Computed values

DFT (LDA) run on hexagonal nickel antimonide finished: lowest optical phonon at the zone centre (negative if imaginary) = 137.5 cm⁻¹
PBE+D3(BJ) run on ordered HfPtS0.5Se3.5 (space group P3m1) finished: lattice constant a = 3.704 Å, lattice constant c = 22.39 Å, density = 8.313 g/cm³, mean distance to the nearest neighbour = 2.570 Å, shortest distance from Se to its first shell of neighbours = 2.509 Å, longest distance from Se to its first shell of neighbours = 2.680 Å
DFT-PBE run on α-chromium (remark: doubtful) finished: lattice constant a = 2.845 Å, density = 7.500 g/cm³, mean distance to the nearest neighbour = 2.464 Å; vs observed: a = 2.884 Å (293 K), density = 7.19 g/cm³ (wrought metal)
HSEsol run on ordered Sn0.2Ge0.8Se0.2Te0.8 (space group R3m), +1.5% uniaxial strain parallel to [0001] finished: calculated band gap = 0.66 eV
MACE-MPA-0 (machine-learned potential) run on ordered Mg0.25Cd0.75Te (space group P3m1) finished: shear modulus (Hill average) = 11.82 GPa, Young's modulus (Hill average) = 31.69 GPa, elastic constant C11 = 49.82 GPa, elastic constant C12 = 28.10 GPa, elastic constant C13 = 20.83 GPa, elastic constant C33 = 59.70 GPa
rev-vdW-DF2 run on ordered TiSe0.75Te1.25 (space group Pm), same cell size and shape as Mo4Se3Te5 finished: density of states within about 0.4 eV of the Fermi level = 0.518 states/eV per atom
r2SCAN+rVV10 run on Co2PF (space group R3m) finished: calculated band gap = 0.00 eV
DFT-PBE run on Y2TaNbO8 (space group P2) finished: hole mass (harmonic mean over directions) = 1.832 m_e
DFT-PBE run on CdMgS2 (space group P3m1) (remark: without LO-TO splitting) finished: top optical phonon = 316 cm-1
PET-OMat-S (machine-learned potential) run on Al5CuNi2Ru2 (space group P2/m), +1.2% uniaxial strain parallel to [001] finished: volume = 13.0 Å³/atom
revTPSS run on SnZrBa2O6 (space group Fm-3m) finished: calculated band gap = 4.46 eV; vs observed: BaZr0.5Sn0.5O3 (alloy, Pm-3m): band gap = 4.2 eV (UV-vis diffuse reflectance at room temperature)
PET-OMat-S (machine-learned potential) run on Sn4Si4C5Ge3 (space group Pm), -2.25% biaxial strain in the (100) plane finished: volume = 16.9 Å³/atom
DFT-PBE run on aluminum antimonate (AlSbO4) (space group P3_121), (0001) biaxial strain, ε = -1.5% finished: volume = 16.0 Å³/atom
PET-OMat-S (machine-learned potential) run on ordered In0.5Ga0.5Sb (space group Cm), Cm ordering, 56% unlike pairs finished: energy of formation = -0.12 eV/atom
MS2 run on InSc2N3 (space group P-3m1) finished: calculated smallest direct gap = 2.425 eV
DFT-r2SCAN run on WMo (space group R3), -3.6% biaxial strain in the (10-10) plane finished: density of states within about 0.2 eV of the Fermi level = 0.469 states/eV per atom, energy relative to the unstrained cell = 60.30 meV/atom, mean in-plane stress, positive in tension = -16.66 GPa